Computed values

Task: estimate the DFT (PBE) result for Hf₂TaNbC₄ in #12 (applied [010]–[100] shear of +2.25%).
Answer: average DOS within approximately ±0.4 eV of the Fermi level 0.294 states/eV per atom, E_strain 3.959 meV/atom and stress in shear 4.788 GPa

Task: estimate the vdW-DF result for cubic perovskite CaHfO3 in Pm-3m.
Answer: atomic volume 14.2 Å^3/atom

Q: What does HSE06@PBE give for M'-YTaO₄ ((001) in-plane biaxial strain of +1.6%)?
A: The calculated minimum direct energy gap is 6.281 eV.
In experiments on unstrained YTaO4 (C2/c), the optical gap is 5.0 eV (single crystal, absorption edge from Tauc plots of polarized transmittance).

Q: What does GFN1-xTB (tight binding) give for GeSi3C4 in Pm?
A: The atomic volume is 15.0 Å^3/atom.

Q: What does DFT (r2SCAN) give for Sr₄In₂PN in #38 (-2% strain applied along the [100] axis) (remark: doubtful: the average over energy may be far from the value at the Fermi level itself, and can even change the other way)?
A: The average DOS within approximately ±0.2 eV of the Fermi level is 0.452 states/eV per atom.

Task: estimate the revPBE+D3(BJ) result for ordered Ge₀.₅Sn₂.₅N₄ in #6 ((001) in-plane biaxial strain of +1%) (remark: doubtful: it includes the strain energy of another functional's geometry).
Answer: E_strain 5.189 meV/atom

Q: What does DFT (r2SCAN) give for ordered Sn₀.₅Si₀.₅O₂ in #82 (remark: doubtful)?
A: The hole effective mass (harmonic mean over directions) is 4.558 m_0.

Q: What does SevenNet-l3i5 (machine-learned potential) give for GaAl₅N₆ in #157 (remark: without LO-TO splitting)?
A: The highest Γ-point phonon frequency is 717 1/cm.

Q: What does DFT (r2SCAN) give for TaV₂N₃ in #139?
A: The average DOS within approximately ±0.2 eV of the Fermi level is 0.710 states/eV per atom.

Task: estimate the PBE+D3(BJ) result for ZrSeTe in #156.
Answer: ΔE_f -1.11 eV per atom

Q: What does DFT (PBEsol) give for Ca₂ZrPbO₆ in #123?
A: The m_e* is 0.24 m_0.

Q: What does DFT (r2SCAN) give for IrRhPt₆ in #187 ((0001) in-plane biaxial strain of -3.6%)?
A: The average DOS within approximately ±0.2 eV of the Fermi level is 1.391 states/eV per atom, the E_strain is 71.97 meV/atom and the mean in-plane stress (negative in compression) is -23.96 GPa.

Task: estimate the DFT (r2SCAN) result for HfSi3O8 in R3m (remark: doubtful: it includes the strain energy of another functional's geometry).
Answer: ΔE_f -3.12 eV per atom

Task: estimate the DFT (r2SCAN) result for PbSn in #166 ((10-10) in-plane biaxial strain of +3%).
Answer: average DOS within approximately ±0.2 eV of the Fermi level 0.518 states/eV per atom, average v_F 13.11 10⁵ m/s and mean in-plane stress (negative in compression) 0.835 GPa

Q: What does PBE0 give for Mg₅ZnO₆ in #12?
A: The calculated minimum direct energy gap is 6.193 eV.

Q: What does DFT (PBE) give for Bi₃AlO₆ in #44 (remark: doubtful: it includes the strain energy of another functional's geometry)?
A: The ΔE_f is -1.30 eV per atom.

Q: What does DFT (r2SCAN) give for K₄ZnP₂ in #20 ((001)-plane biaxial strain: +4.5%, cell clamped out of plane)?
A: The average nearest-neighbor distance is 2.907 Å, the smallest first-neighbour distance of zinc is 2.203 Å and the longest center-to-vertex distance in the Zn coordination polyhedron is 2.203 Å.

Task: estimate the PBE+D3(BJ) result for Au₃Ag₄In₅ in #156 ((0001) in-plane biaxial strain of -0.5%).
Answer: average DOS within approximately ±0.4 eV of the Fermi level 0.337 states/eV per atom, E_strain 0.381 meV/atom and mean in-plane stress (negative in compression) -0.635 GPa

Task: estimate the DFT (PBEsol) result for LuGaO₃ in #156 ((0001) in-plane biaxial strain of -1.2%) (remark: without LO-TO splitting).
Answer: highest Γ-point phonon frequency 692 1/cm

Q: What does DFT (PBEsol) give for a nanosheet of SnPtSe₄?
A: The CBM depth below vacuum is 4.72 eV.

Task: estimate the PBE+D3(BJ) result for WTiSSe₃ in #156 ((0001) in-plane biaxial strain of -4.5%).
Answer: (0001) out-of-plane strain 2.361 %

Q: What does DFT (PBEsol) give for SnGe₃Si₂N₈ in #6 ((001) in-plane biaxial strain of +3%)?
A: The hole effective mass (harmonic mean over directions) is 1.352 m_0, the E_strain is 20.61 meV/atom and the mean in-plane stress (negative in compression) is 8.864 GPa.

Q: What does DFT (PBEsol) give for CsCdF2I in Pmmm (+0.5% biaxial strain in the (001) plane)?
A: The m_e* is 0.35 m_0.

Q: What does DFT (PBEsol) give for CdS in #186?
A: The a is 4.129 Å, the unit-cell parameter c is 26.94 Å, the density is 4.825 g/cm3 and the average nearest-neighbor distance is 2.527 Å.
When CdS (hexagonal, P63mc) is measured, the density is 4.83 g/cm³ (293 K).

Task: estimate the SCAN result for Hf₄CN₃ in #12 (C2/m ordering, 38% unlike pairs) (remark: doubtful: it includes the strain energy of another functional's geometry).
Answer: relative energy taking the C2/m atomic ordering with 46% unlike-species pairs as zero 8.048 meV/atom

Task: estimate the DFT (PBEsol) result for CsCl-type LaHg in #221.
Answer: a 3.842 Å, density 9.941 g/cm3 and average nearest-neighbor distance 3.327 Å
As measured, it has a = 3.864 Å (CsCl type).

Q: What does DFT (PBE) give for cubic SrRuO₃ (pressure: 12 GPa) (remark: not the ground state)?
A: The a is 3.886 Å, the density is 6.696 g/cm3, the average nearest-neighbor distance is 2.104 Å, the smallest first-neighbour distance of strontium is 2.748 Å, the longest center-to-vertex distance in the Sr coordination polyhedron is 2.748 Å and the ΔV/V is -6.341 %.
In experiments on SrRuO3 (orthorhombic perovskite, Pnma) at ambient pressure, the density is 6518 kg/m³.

Task: estimate the MACE-MPA-0 (machine-learned potential) result for CdPbSe2 in R-3m.
Answer: wavenumber of the lowest-lying optical phonon at the Brillouin zone centre (negative if imaginary) 44.89 1/cm

Task: estimate the vdW-DF-C09 result for TaNbSb₂O₁₀ in #6 (remark: doubtful: it includes the strain energy of another functional's geometry).
Answer: ΔE_f -2.04 eV per atom

Task: estimate the DFT (r2SCAN) result for Pb2SSe in P3m1.
Answer: C11 53.85 GPa, C12 57.98 GPa, C13 10.52 GPa, C33 67.99 GPa and C44 12.66 GPa

Q: What does PW91+U give for SrMn2ZrO6 in P4/mmm (at 12 GPa)?
A: The calculated band-gap energy is 0.00 eV.

Q: What does DFT (PBE) give for ordered Ge₀.₇₅Si₀.₂₅ in #166 ((0001)-plane biaxial strain: +1.5%, cell clamped out of plane)?
A: The E_strain is 5.457 meV/atom and the mean in-plane stress (negative in compression) is 2.431 GPa.